DFT results

rhombohedral Tl3AsS3 (space group R3m, no. 160), +2% (11-20) biaxial strain, out-of-plane dimension fixed
functional: GGA-PBEsol
remark: doubtful
mean electronic relative permittivity: 10.42
long-wavelength refractive index (mean over directions): 3.228

orthorhombic VWSi2 (space group Pmmm, no. 47)
functional: GGA-PBE
lowest optical phonon at the zone centre (negative if imaginary): -128.9 cm⁻¹

hexagonal Sc5Ge3 (space group P63/mcm, no. 193)
functional: GGA-PBE
formation energy: -0.84 eV/atom

MgCdZn2S4 (space group P3m1)
functional: PBEsol+D3(BJ)
hole mass (harmonic mean over directions): 0.508 m_e

CoCu3Al5 (space group P2/m)
functional: r²SCAN
remark: doubtful
volume: 15.4 Å³/atom

monoclinic RuNiGe2 (space group P21, no. 4), under biaxial strain of +1.5% in the (010) plane
functional: SevenNet-0 (machine-learned potential)
volume: 14.0 Å³/atom

rhombohedral Mg3Al2O6 (space group R3m, no. 160), under biaxial strain of -0.8% in the (0001) plane
functional: PBE+D3
remark: doubtful
hole mass (harmonic mean over directions): 4.325 m_e

Sn3GeTe4, sheet
functional: HSE06@PBE
theoretical band gap: 0.70 eV

Si2AsP, sheet, +1% biaxial strain in its plane
functional: HSE
theoretical smallest direct gap: 2.500 eV

hexagonal TaPbS2 (space group P63/mmc, no. 194)
functional: WC
remark: doubtful: it includes the strain energy of another functional's geometry
formation energy: -0.95 eV/atom

tetragonal MgV2O4 (space group I41/amd, no. 141)
functional: vdW-DF-cx
density of states within about 0.4 eV of the Fermi level: 0.622 states/eV per atom

Hf2TiS5Se, two-dimensional crystal, at the lattice parameters of Hf2ZrS5Se
functional: HSE
theoretical band gap: 1.43 eV

rhombohedral Hf2Mo3N5 (space group R-3m, no. 166)
functional: optB88-vdW
remark: doubtful: it includes the strain energy of another functional's geometry
formation energy: -0.92 eV/atom

trigonal magnesium germanium nitride (space group P3m1, no. 156)
functional: GW (G₀W₀@PBE)
theoretical band gap: 0.79 eV
observed: MgGeN2 (Pna21): band gap 4.28 eV (film, optical transmittance)

Pb2TiRuO6 (space group Fm-3m)
functional: SevenNet-0 (machine-learned potential)
volume: 12.6 Å³/atom

B2 iron monoaluminide
functional: GGA-PBEsol
elastic constant C44: 152.2 GPa
largest spin moment on one atom: 0.734 μB
observed: ordered moment 0 μB (for Fe)

orthorhombic ordered Sn0.5Si0.5O2 (space group Cmmm, no. 65), under biaxial strain of +1.5% in the (001) plane
functional: GGA-PBEsol
remark: without LO-TO splitting
highest zone-center phonon: 796 cm-1

orthorhombic gold dioxide (space group Fmmm, no. 69)
functional: optB88-vdW
theoretical band gap: 0.00 eV

orthorhombic CdZnPbO4 (space group Pmma, no. 51)
functional: MACE-MPA-0+D3(BJ) (machine-learned potential)
lowest optical phonon at the zone centre (negative if imaginary): 46.86 cm⁻¹

Ti2Si3C5 (space group R3m)
functional: rev-vdW-DF2
formation energy: 0.29 eV/atom

TiSiO4 (space group Cmmm)
functional: LDA
electron effective mass: 0.82 m_e

alpha-titanium, under biaxial strain of -2.4% in the (0001) plane
functional: SevenNet-0 (machine-learned potential)
volume: 17.2 Å³/atom
observed: unstrained Ti (P63/mmc): volume 17.64 Å³/atom (diffraction)

2H-tungsten(IV) sulfide, +3% (0001) biaxial strain, out-of-plane dimension fixed
functional: optB88-vdW
remark: without LO-TO splitting
highest zone-center phonon: 407 cm-1
observed: WS2 (P63/mmc): highest zone-centre phonon 438 cm⁻¹ (at 300 K, by infrared reflectance, on a pressed pellet)

wurtzite magnesium telluride, under biaxial strain of -1% in the (0001) plane
functional: GGA-PBE
volume: 34.1 Å³/atom
observed: unstrained MgTe (P63mc): volume 33.00 Å³/atom (diffraction)